Simulation summary

Task: estimate the PBEsol result for M'-TaYO4 [P2/c] (under uniaxial strain of -1% in the [001] direction).
Answer: calculated band gap 4.0 eV
Experiment gives TaYO4 (P2/c) an optical gap of 5.1 eV (at an unstated temperature, from absorption and luminescence, on a powder).

Q: What does PBEsol give for Nb3TaS8 [P2/m] (-1.5% biaxial strain parallel to (001))?
A: The volume is 19 Å³ per atom.

Q: What does RPBE give for InAlN2 [Cm] (+3% uniaxial strain along [100], other dimensions held) (remark: doubtful)?
A: The hole mass (harmonic mean over directions) is 0.393 m_e.

Task: estimate the PBE result for Hf3Ge3N8 [R3].
Answer: calculated smallest direct gap 1.279 eV

Task: estimate the PBEsol result for Al9NbW2 [P-1].
Answer: density of states within about 0.4 eV of the Fermi level 0.261 states/eV per atom

Q: What does PBEsol give for Al3NPSb [Cm] (under uniaxial strain of +1.5% in the [100] direction)?
A: The volume is 18 Å³ per atom.

Q: What does optB88-vdW give for Nb2Pd3Se8 [Pbam] (remark: doubtful)?
A: The hole mass (harmonic mean over directions) is 0.745 m_e.

Q: What does PBE+U give for Na2ZnCr2O6 [Fdd2]?
A: The formation energy is -1.9 eV per atom.

Q: What does PBE give for TiTa [P-6m2]?
A: The density of states within about 0.2 eV of the Fermi level is 1.436 states/eV per atom and the mean Fermi velocity is 3.296 10⁵ m/s.

Q: What does PBE give for SnZrSr2O6 [P4/mmm]?
A: The formation energy is -2.7 eV per atom.

Task: estimate the SevenNet-l3i5 (machine-learned potential) result for Cs2LiGaBr6 [P4/mmm] (remark: without LO-TO splitting).
Answer: highest zone-center phonon frequency 271 cm⁻¹

Task: estimate the HSE06@PBE result for a freestanding sheet of MoWO6 (strained +4.5% along both in-plane axes).
Answer: calculated smallest direct gap 4.672 eV

Task: estimate the vdW-DF result for a freestanding sheet of Bi2S3.
Answer: ionization potential 6.6 eV

Q: What does r2SCAN give for GaAlIn6Se8 [Amm2]?
A: The volume is 28 Å³ per atom.

Task: estimate the LDA result for 15R-ZnS [R3m] (-2% biaxial strain parallel to (0001)).
Answer: hole mass (harmonic mean over directions) 0.377 m_e
As measured, unstrained ZnS (phase not stated) has a hole mass of 0.58 m_e.

Task: estimate the PBE+U result for CrTl2MgF7 [Ima2].
Answer: volume 16 Å³ per atom

Task: estimate the RPBE result for FeRuV2 [P4/mmm].
Answer: density of states within about 0.2 eV of the Fermi level 1.158 states/eV per atom, spin polarisation near the Fermi level 28.41 % and largest spin moment on one atom 1.846 μB

Q: What does LDA give for ReSSe [P-6m2] (remark: doubtful: it includes the strain energy of another functional's geometry)?
A: The formation energy is -0.3 eV per atom.

Task: estimate the revPBE result for NiCoSi4 [P4/mmm] (-3.6% biaxial strain parallel to (001)).
Answer: density of states within about 0.2 eV of the Fermi level 0.179 states/eV per atom, energy relative to the unstrained cell 23.13 meV/atom and mean in-plane stress, positive in tension -8.007 GPa

Task: estimate the PBEsol result for Zn2CdMg3O6 [Cm] (under uniaxial strain of -1.5% in the [010] direction).
Answer: volume 12 Å³ per atom

Q: What does PBEsol give for Cr3Nb2Zr3N8 [Pm]?
A: The mean distance from the Zr site to its 6 nearest neighbours is 2.226 Å.

Q: What does LDA give for AlInAsSb [P3m1] (-0.75% biaxial strain parallel to (10-10))?
A: The lowest optical phonon at the zone centre (negative if imaginary) is 41.20 cm⁻¹.

Q: What does GLLB-SC give for H2O [P42nm] (uniaxial strain ∥ [001]: +3.6%, transverse dimensions constant) (remark: doubtful)?
A: The hole mass (harmonic mean over directions) is 2.350 m_e.

Task: estimate the PET-OMAD-S (machine-learned potential) result for Cu3Li [I4/mmm].
Answer: volume 11 Å³ per atom

Task: estimate the PBE result for CdNiTm4 [F-43m].
Answer: formation energy -0.3 eV per atom

Q: What does PBEsol give for wurtzite BN (+1% biaxial strain parallel to (10-10))?
A: The lattice constant c is 4.247 Å, the density is 3.440 g/cm³, the mean distance to the nearest neighbour is 1.561 Å, the shortest distance from N to its first shell of neighbours is 1.561 Å, the longest distance from N to its first shell of neighbours is 1.591 Å and the strain normal to the (10-10) plane is -0.207 %.
In experiments on unstrained BN (wurtzite (B4), P63mc), a = 2.55, c = 4.215 Å (X-ray powder diffraction). In experiments on unstrained BN (wurtzite, P63mc), the density is 3.48 g/cm³ (300 K).

Q: What does r²SCAN+rVV10 give for GeSc2SeTe3 [Imm2]?
A: The calculated band gap is 0.4 eV.

Q: What does PBE give for NiMo [P-6m2]?
A: The density of states within about 0.2 eV of the Fermi level is 0.950 states/eV per atom and the mean Fermi velocity is 4.493 10⁵ m/s.

Task: estimate the r2SCAN result for WTa4C5 [R-3m] (-0.75% biaxial strain parallel to (0001)).
Answer: calculated band gap 0.0 eV

Task: estimate the PET-MAD-S 1.6 (machine-learned potential) result for BiBaLi [P-6m2].
Answer: shear modulus (Hill average) 19.42 GPa, Young's modulus (Hill average) 46.06 GPa, elastic constant C11 55.47 GPa, elastic constant C12 11.68 GPa, elastic constant C13 8.66 GPa and elastic constant C33 51.44 GPa

Q: What does PBE give for Ni2GeSi [Pmc21]?
A: The formation energy is -0.4 eV per atom.

Task: estimate the PBEsol result for Cd3Se2Te [I4/mmm].
Answer: formation energy -0.4 eV per atom